{"compound": "CsLiCdS2", "space_group": "I-4m2", "method": "WC", "theoretical minimum direct band gap [eV]": 1.999}
{"compound": "tetragonal Sc2InAlN4", "space_group": "#99", "method": "MN12-SX", "theoretical bandgap energy [eV]": 1.36}
{"compound": "tetragonal TiCu2Pd", "space_group": "#123", "method": "PET-OMat-S (machine-learned potential)", "highest phonon frequency at q = 0 for the cell used in the calculation [cm-1]": 222.4}
{"compound": "BaPdAlIn", "space_group": "R3m", "method": "PET-MAD-S 1.6 (machine-learned potential)", "average volume per atom [Å³/atom]": 27.1}
{"compound": "tetragonal Sr2OPo", "space_group": "#129", "method": "PET-MAD-S 1.6 (machine-learned potential)", "remark": "without LO-TO splitting", "top zone-centre optical mode [cm-1]": 392}
{"compound": "MoZn2Al", "space_group": "P4/mmm", "method": "HISS+SOC", "average volume per atom [Å³/atom]": 14.2}
{"compound": "orthorhombic HfZrPt2Ga4", "space_group": "#38", "method": "MACE-MPA-0 (machine-learned potential)", "VRH shear modulus G [GPa]": 55.90, "Young's modulus (Voigt–Reuss–Hill average) [GPa]": 149.2, "highest phonon frequency at q = 0 for the cell used in the calculation [cm-1]": 227.7, "alloy formation enthalpy from the Cmcm parent compounds ZrPtGa2 and HfPtGa2 [meV atom⁻¹]": 0.497, "VRH Poisson's ratio": 0.335, "longitudinal sound velocity vl (polycrystalline) [km s⁻¹]": 4.424}
{"compound": "monoclinic NiBi2", "space_group": "#12", "system": "under 1.5 GPa", "method": "HSEsol", "N(E) within ~0.2 eV of EF [states/eV per atom]": 0.352}
{"compound": "monoclinic Li3Au3H4F2", "space_group": "#8", "method": "DFT-PBEsol", "remark": "without LO-TO splitting", "top zone-centre optical mode [cm-1]": 2152}
{"compound": "tetragonal InGa2P2As", "space_group": "#119", "system": "under 3 GPa", "method": "hybrid DFT (HSE06)", "theoretical bandgap energy [eV]": 1.85}
{"compound": "trigonal BaIrRhO6", "space_group": "#149", "system": "ε_[0001] = -1%, uniaxial", "method": "SevenNet-0 (machine-learned potential)", "average volume per atom [Å³/atom]": 15.4}
{"compound": "Pd", "space_group": "Fm-3m", "system": "-1.6% uniaxial strain along [111]", "method": "DFT-PBEsol", "N(E) within ~0.2 eV of EF [states/eV per atom]": 2.158, "mean Fermi velocity ⟨vF⟩ [10⁵ m/s]": 3.023, "direction-averaged Drude plasma frequency [eV]": 7.579, "in-plane Drude plasma frequency [eV]": 7.402, "Drude ħω_p (c-axis component) [eV]": 7.923, "ρ × λ (directional average) [10⁻¹⁶ Ω m²]": 3.966, "experiment": "unstrained Pd (Fm-3m): plasma energy 5.46 eV (Drude fit by eye to infrared optical constants), plasma energy 5.67 eV (from infrared Drude fit, optical)"}
{"compound": "cubic SrHfIrAl", "space_group": "#216", "method": "BLYP", "remark": "doubtful: it includes the strain energy of another functional's geometry", "ΔHf [eV atom⁻¹]": -0.23}
{"compound": "Hg6S2SeTe3", "space_group": "P3m1", "method": "Stillinger-Weber (force field)", "average volume per atom [Å³/atom]": 29.6}
{"compound": "tetragonal TaWRu4Rh2", "space_group": "#123", "method": "WC", "N(E) within ~0.2 eV of EF [states/eV per atom]": 0.843}
{"compound": "monoclinic W2SnSeS4Te", "space_group": "#8", "method": "r2SCAN+rVV10", "harmonic average of the effective mass of holes over crystal directions [mₑ]": 0.504, "alloy formation enthalpy from the Cm parent compounds W2SnS5Te and W2SnSe5Te [meV atom⁻¹]": 15.05}